Computed values

Task: estimate the r2SCAN+rVV10 result for Rb4MgCl6 (R-3c).
Answer: K<sub>0</sub> 20 GPa

Task: estimate the MPB, on r2SCAN with the gap of HSE06 result for KBaYB6O12 (R3).
Answer: minimum wavelength for anomalous GVD in a waveguide 617 nm

Q: What does r2SCAN+rVV10 give for Cs<sub>2</sub>AgNbTe<sub>4</sub> (No. 70)?
A: The atomic volume is 40.1 Å^3/atom.

Task: estimate the r²SCAN result for holmium tin oxide pyrochlore.
Answer: K<sub>0</sub> 191 GPa

Task: estimate the r²SCAN result for Y<sub>3</sub>BiO<sub>7</sub> (No. 63).
Answer: lattice thermal conductivity along the most conductive direction at 300 K (BTE, r2SCAN) 3.39 W m-1 K-1

Q: What does MPB, on r2SCAN with the gap of HSE06 give for Cu<sub>8</sub>GeS<sub>6</sub> (No. 33)?
A: The smallest distance between the centers of two waveguides for 1550 nm light is 1270 nm.

Q: What does Boltzmann equation in r2SCAN+rVV10 give for AgHg<sub>2</sub>InSe<sub>4</sub> (No. 8)?
A: The mean phonon Γ/ω at 300 K (r2SCAN BTE) is 11.90 %.

Q: What does phonons at Γ and the response to a field (r2SCAN+rVV10) give for Cu<sub>2</sub>SiTe<sub>3</sub> (No. 9) (temperature: 600, bands: hse06, carriers: holes, doping: 19)?
A: The AMSET input static dielectric constant ε<sub>0</sub> is 15.6 and the effective polar optical phonon energy is 28 meV.

Task: estimate the r²SCAN result for PdCd<sub>6</sub> (No. 63).
Answer: E<sub>f</sub> -0.17 eV atom⁻¹

Q: What does Boltzmann equation in the hybrid HSE06 give for Sc<sub>3</sub>AgS (No. 63) (temperature: 300) (remark: without scattering by electrons; metallic, and in good metals electrons carry most of the heat; the lattice part leaves out scattering by electrons, so may be too high)?
A: The orientationally averaged κ<sub>ph</sub> at T = 300 K from the BTE with HSE06 force constants is 4.13 W m-1 K-1, the phonon thermal conductivity κ<sub>ph</sub> at 300 K in the direction of poorest heat conduction, calculated with HSE06 is 2.84 W m-1 K-1 and the HSE06 anisotropy ratio (max/min) of the lattice thermal conductivity at 300 K is 1.73.

Task: estimate the HSE result for InGaSe<sub>3</sub> (No. 169).
Answer: calculated direct band gap 2.30 eV

Task: estimate the r²SCAN result for a (102)-oriented SmNiSb<sub>2</sub> surface (No. 129) (non-spin-polarized).
Answer: E<sub>vac</sub> − E<sub>F</sub> 4.36 eV

Q: What does r²SCAN give for Mn<sub>6</sub>O<sub>11</sub>(OH) (No. 9)?
A: The shear modulus is 75 GPa and the E is 196 GPa.

Q: What does HSE give for ZnSiAsP (I212121)?
A: The calculated direct band gap is 1.84 eV.

Q: What does r2SCAN+U give for spiroffite-type Co<sub>2</sub>Te<sub>3</sub>O<sub>8</sub> (remark: without LO-TO splitting)?
A: The highest phonon wavenumber at q = 0 (without LO–TO splitting) is 748 cm-1.
Experimentally, it has a highest zone-centre phonon of 756 cm⁻¹ (powder, Raman in a diamond anvil cell).

Task: estimate the Boltzmann equation in r2SCAN result for Ga<sub>8</sub>SbAs<sub>7</sub> (No. 216).
Answer: max/min LTC anisotropy at 300 K (DFT-r2SCAN + BTE) 1.00, lattice contribution to the thermal conductivity along the least conducting axis at 300 K, calculated by solving the BTE with the r²SCAN functional 27.86 W m-1 K-1, mean phonon Γ/ω at 300 K (r2SCAN BTE) 0.50 % and direction-averaged lattice contribution to the thermal conductivity at 300 K from Boltzmann transport theory at the r2SCAN level 27.86 W m-1 K-1

Task: estimate the r²SCAN result for the (211) surface of CuInSnSe4 (Imma) (remark: perhaps lowered by a distortion).
Answer: E<sub>surf</sub> 0.35 J m-2

Q: What does r²SCAN give for Rb<sub>6</sub>AlSb<sub>3</sub> (No. 11) (temperature: 300, carriers: electrons, doping: 19)?
A: The second-best-axis μ<sub>n</sub> at 300 K computed with AMSET is 68 cm2/V·s, the POP share of the total electron scattering rate at 300 K (pure crystal) is 99 %, the electron POP scattering rate at 300 K (undoped crystal) is 113.4 per ps, the AMSET carrier mobility at an n-type doping level of 10¹⁹ cm⁻³ and T = 300 K is 141 cm2/V·s, the electrical conductivity at an electron concentration of 10¹⁹ cm⁻³ and 300 K (AMSET) is 226 S/cm and the AMSET power factor at 300 K and optimal electron doping along the most favourable axis is 6.3 μW/(cm K²).

Q: What does r2SCANh give for AgScSe<sub>2</sub> (No. 19)?
A: The magnetic moment per atom is 0.00 μB per atom.

Task: estimate the strained cells' levels (r2SCAN, without spin-orbit coupling) result for Re<sub>2</sub>SeS<sub>3</sub> (No. 2).
Answer: electron DP constant 2.0 eV

Q: What does Boltzmann equation in r2SCAN give for BeCdSi<sub>2</sub>P<sub>4</sub> (No. 82)?
A: The coherence fraction κ<sub>C</sub>/(κ<sub>P</sub> + κ<sub>C</sub>) at 300 K from r2SCAN BTE calculations is 0.34 %, the max/min LTC anisotropy at 300 K (DFT-r2SCAN + BTE) is 1.05, the lattice contribution to the thermal conductivity along the least conducting axis at 300 K, calculated by solving the BTE with the r²SCAN functional is 19.59 W m-1 K-1, the mean phonon Γ/ω at 300 K (r2SCAN BTE) is 0.43 %, the direction-averaged lattice contribution to the thermal conductivity at 300 K from Boltzmann transport theory at the r2SCAN level is 20.25 W m-1 K-1 and the r²SCAN κ<sub>l</sub>,avg at T = 300 K and grain size d = 20 nm is 4.06 W m-1 K-1.

Q: What does r²SCAN give for Ti2SnO6 (P42/mnm) (no spin)?
A: The mass density is 5.22 g/cm^3 and the cohesive energy (E<sub>coh</sub>) is 6.08 eV atom⁻¹.

Q: What does r²SCAN give for Sc<sub>3</sub>Al<sub>5</sub>O<sub>12</sub> (No. 148) (remark: without LO-TO splitting)?
A: The highest phonon wavenumber at q = 0 (without LO–TO splitting) is 764 cm-1.

Q: What does r2SCAN+rVV10 give for Sc<sub>2</sub>GeTe<sub>4</sub> (No. 12)?
A: The E<sub>f</sub> is -1.00 eV atom⁻¹.